Calculated properties

| Compound | Symmetry | Case | Method | Remark | Volume [Å³ per atom] | measured |
|---|---|---|---|---|---|---|
| Heusler TiCo2Sn | Fm-3m | - | optB88-vdW | - | 14.1 | volume = 13.91 Å³/atom (diffraction) |
| In2Ga3Sb5 | R3m | - | PBEsol | - | 30.9 | - |
| YTlGe | Cmcm | - | LDA | - | 22.6 | - |
| GeGa2Te4 | R-3m | - | LDA | - | 25.9 | - |
| TaO2F | P4_2/mmc | - | PET-MAD-S 1.6 (machine-learned potential) | - | 15.0 | - |
| PtNiGeSi | Pmn2_1 | -1.6% uniaxial strain along [001] | PBEsol | - | 14.0 | - |
| ScCu2 | I4/mmm | at 10 GPa | PBE | - | 14.0 | - |
| Pt | Fm-3m | - | PBEsol | - | 15.0 | volume = 15.08 Å³/atom (diffraction) |
| Cd3Sn2ZnO6 | P4mm | - | rVV10 | - | 16.6 | - |
| ordered Sn0.25Si0.75O2 | Cmmm | +2% biaxial strain in the (001) plane | PET-OMat-S (machine-learned potential) | - | 9.4 | - |
| ordered Cd0.8Zn0.2S | Imm2 | - | Stillinger-Weber (force field) | - | 23.7 | - |
| rock-salt PbTe | Fm-3m | - | rev-vdW-DF2 | - | 34.7 | volume = 33.61 Å³/atom (298 K, diffraction) |
| Zn2SO4 | P2/c | -1.5% biaxial strain in the (001) plane | PBE+D3(BJ) | - | 13.9 | - |
| Al2RuFeO6 | R3 | +1.5% biaxial strain in the (0001) plane | PBEsol | doubtful | 9.5 | - |
| TiHfCN | R3m | -0.5% uniaxial strain along [11-20] | PBE | - | 11.0 | - |
| Tl2TaNbS5O | Pmmm | at 1 GPa | PET-OMAD-S (machine-learned potential) | - | 20.5 | - |
| ordered In0.5Ga1.5O3 | R-3 | - | PBE | - | 10.8 | - |
| SnCuO2 | P4mm | at 3 GPa | PBE+D3(BJ) | - | 13.8 | - |
| In2GaAlN4 | P3m1 | - | SevenNet-0 (machine-learned potential) | - | 13.5 | - |
| Mo2S3Se | P3m1 | - | rev-vdW-DF2 | - | 18.5 | - |
| Pb2ZrNbO6 | P4/mmm | +1.2% uniaxial strain along [100] | PET-OMAD-S (machine-learned potential) | - | 13.7 | - |
| antifluorite Mg2Ge | Fm-3m | at 2 GPa | r2SCAN | - | 20.7 | - |
| villiaumite (NaF) | - | -1% uniaxial strain along [110] | LDA | - | 11.4 | unstrained NaF (Fm-3m): volume = 12.49 Å³/atom (341 K, diffraction) |
| Nb4AlC3 | P63/mmc | - | PBE | - | 13.0 | - |